Computed values

Hf2RuN3 (P-3m1); SevenNet-l3i5 (machine-learned potential); volume: 11.3 Å^3/atom
trigonal InCu (No. 156); DFT-PBEsol; volume: 17.9 Å^3/atom
Ba2YTaF12 (C222), -1% uniaxial strain along [010]; DFT-PBEsol; volume: 15.3 Å^3/atom
tetragonal aluminum orthotantalate (No. 115); PET-OMat-S+D3(BJ) (machine-learned potential); volume: 9.9 Å^3/atom [lab value: AlTaO4 (C2/m): volume 11.73 Å³/atom (diffraction)]